DFT results

monoclinic SnMoS<sub>4</sub> (Cm), (100) in-plane biaxial strain of +4.5% by r2SCAN+rVV10 (remark: doubtful: this method may have relaxed the cell to another structure than the given one) → cell volume per atom 22 Å3/atom
Ta5V (P4/mmm), -1.5% uniaxial strain along [110] by r²SCAN → a 3.238 Å, c 9.861 Å, crystallographic density D<sub>x</sub> 15.35 g/cm^3, mean NN distance 2.779 Å, distance from tantalum to the closest atom in its first coordination shell 2.731 Å, longest Ta bond length in the first coordination shell 3.406 Å
monoclinic Cd<sub>3</sub>ZnSe<sub>3</sub>Te (Cm), -0.75% strain applied along the [100] axis by DD-RSH-CAM → calculated band-gap energy 1.8 eV
monoclinic InAlSSe (Pm) by rev-vdW-DF2 → formation energy from the elements -0.7 eV per atom
orthorhombic Li<sub>5</sub>AgCu<sub>4</sub> (Cmmm), uniaxial strain ∥ [100]: -2.25%, transverse dimensions constant by HSE12 (remark: doubtful) → strain energy per atom 1.871 meV/atom
cubic Sc<sub>6</sub>SiGeC<sub>2</sub> (Fm-3m) by HSE → density of electronic states g(E) within roughly 0.2 eV on either side of the Fermi level 0.385 states/eV per atom
titanium dioxide(B), shear strain of +2.25% between the [001] and [010] directions by r²SCAN → mean NN distance 1.850 Å, distance from titanium to the closest atom in its first coordination shell 1.764 Å, longest Ti bond length in the first coordination shell 2.132 Å
monoclinic ordered Mg<sub>0.75</sub>Zn<sub>0.25</sub>O (C2/m), (100) in-plane biaxial strain of +1.5% by r²SCAN → strain energy per atom 5.011 meV/atom, average in-plane normal stress (+ tensile, − compressive) 5.771 GPa
monoclinic CsLiTeBr<sub>4</sub>Cl<sub>2</sub> (C2) by TASK → m<sub>e</sub>* 2.98 m0
rhombohedral CaZn<sub>2</sub>Al (R-3m) by GGA-PBEsol → min. optical phonon freq. at Γ (imag. as negative) 83.58 cm-1, phonon resistivity ρ<sub>ph</sub> perpendicular to c at T = 300 K 16.30 μΩ cm, c-axis electron-phonon resistivity at 300 K 36.17 μΩ cm, electron-phonon interaction constant lambda 0.633, average distance an electron travels between collisions at 300 K 5.941 nm
BaSr2SiO5 (Fmmm) by r2SCAN+D3(BJ) → m<sub>e</sub>* 1.19 m0
hexagonal RbScPH (P6<sub>3</sub>mc) by r²SCAN → min. optical phonon freq. at Γ (imag. as negative) 52.73 cm-1, average high-frequency dielectric constant 4.638, static refractive index n(0) averaged over directions 2.154, n<sub>e</sub> − n<sub>o</sub> -0.382
orthorhombic MnRh (Pmma) by SevenNet-l3i5 (machine-learned potential) (remark: not the ground state) → cell volume per atom 13 Å3/atom; vs observed: MnRh (Pm-3m): volume 14.20 Å³/atom (diffraction)
trigonal PbSi<sub>6</sub>C (P3m1) by HSE → density of electronic states g(E) within roughly 0.2 eV on either side of the Fermi level 0.183 states/eV per atom
rhombohedral BaCa<sub>2</sub>Si<sub>6</sub> (R-3) by r²SCAN → formation energy from the elements -0.4 eV per atom
tetragonal YNbGe (P4/nmm) by PET-MAD-S 1.6 (machine-learned potential) (remark: doubtful: the cell is unstable against strain in DFT) → bulk modulus 83 GPa
hexagonal TiPtSi (P-62m) by r²SCAN → cell volume per atom 15 Å3/atom
rhombohedral silicon phosphide (R-3m), (0001) in-plane biaxial strain of -2% by BLYP+D3 → cell volume per atom 21 Å3/atom; vs observed: unstrained SiP (Cmc21): volume 20.64 Å³/atom (293 K, diffraction)
monoclinic NaLi<sub>3</sub>Be<sub>2</sub>TeS<sub>3</sub> (Cm) by GGA-PBEsol → cell volume per atom 18 Å3/atom
cubic V<sub>2</sub>MoRu (Fm-3m) by r²SCAN → cell volume per atom 14 Å3/atom
trigonal CdSn<sub>2</sub>Se<sub>2</sub>Te (P3m1), (0001) in-plane biaxial strain of -1.5% by GGA-PBEsol → density of electronic states g(E) within roughly 0.2 eV on either side of the Fermi level 0.074 states/eV per atom, strain energy per atom 2.543 meV/atom, average in-plane normal stress (+ tensile, − compressive) -1.037 GPa
tetragonal SrFeCoSi<sub>2</sub> (I-4m2), (001) in-plane biaxial strain of +1.5% by HSE → density of electronic states g(E) within roughly 0.2 eV on either side of the Fermi level 0.297 states/eV per atom, strain energy per atom 6.400 meV/atom, average in-plane normal stress (+ tensile, − compressive) 4.025 GPa
trigonal Li<sub>2</sub>BaSrSb<sub>2</sub> (P-3m1) by GGA-PBEsol → calculated E<sub>g</sub>^dir 0.839 eV
tetragonal ordered Sn<sub>0.1</sub>Ge<sub>0.3</sub>Si<sub>0.6</sub> (I-4m2), -3% strain applied along the [110] axis by GGA-PBEsol → strain energy per atom 6.178 meV/atom, stress along the uniaxial loading direction (positive for tension) -2.905 GPa
cubic WSTe (F-43m), lattice fixed to that of SnSTe by HSE → calculated band-gap energy 0.0 eV
tetragonal ordered Ga<sub>0.5</sub>Al<sub>0.5</sub>N (P4/mmm), +1.5% strain applied along the [100] axis by HSE → calculated E<sub>g</sub>^dir 3.363 eV
HfPdZn2 (F-43m) by GGA-PBEsol → cell volume per atom 15 Å3/atom
orthorhombic SrMgPdSnGe (C222<sub>1</sub>) by HSE → transverse acoustic velocity v<sub>T</sub> in polycrystalline form 2.196 km s⁻¹, θ<sub>D</sub>^el 256.6 K
hexagonal Ti<sub>6</sub>AlSb<sub>2</sub> (P-62m), lattice fixed to that of Ti<sub>6</sub>SnSb<sub>2</sub> by GGA-PBEsol → density of electronic states g(E) within roughly 0.2 eV on either side of the Fermi level 0.504 states/eV per atom
orthorhombic Fr<sub>2</sub>CdTe<sub>2</sub> (Ibam), lattice fixed to that of Fr<sub>2</sub>ZnTe<sub>2</sub> by r²SCAN → mean NN distance 3.250 Å, ⟨d<sub>NN</sub>⟩ (Cd site, 4-fold coordination) 2.857 Å
hexagonal Ag<sub>3</sub>Al (P6<sub>3</sub>/mmc) by GGA-PBEsol → phonon resistivity ρ<sub>ph</sub> perpendicular to c at T = 300 K 7.034 μΩ cm, c-axis electron-phonon resistivity at 300 K 5.107 μΩ cm, electron-phonon interaction constant lambda 0.339, average distance an electron travels between collisions at 300 K 15.90 nm; vs observed: Ag3Al (P4332): resistivity 36.4 μΩ cm (298 K, printed as conductivity)
rhombohedral AsSeCl (R3m) by PET-OMAD-S+D3(BJ) (machine-learned potential) → polycrystalline shear modulus in the Voigt-Reuss-Hill approximation 17.99 GPa, Hill-averaged Young's modulus 45.92 GPa, elastic constant C<sub>11</sub> 76.91 GPa, elastic constant C<sub>12</sub> 27.74 GPa, elastic constant C<sub>13</sub> 15.46 GPa, elastic constant C<sub>33</sub> 48.72 GPa